Simulation summary

Task: estimate the r2SCAN result for FrLuS₂(112̄0) (P6₃/mmc) (film thickness 9.9 Å).
Answer: surface energy 0.54 J/m^2

Q: What does r2SCAN+D3(BJ) give for S₂W (Pmn2₁)?
A: The volume is 18.3 Å3/atom.
When S2W (R3m) is measured, the volume is 17.74 Å³/atom (diffraction).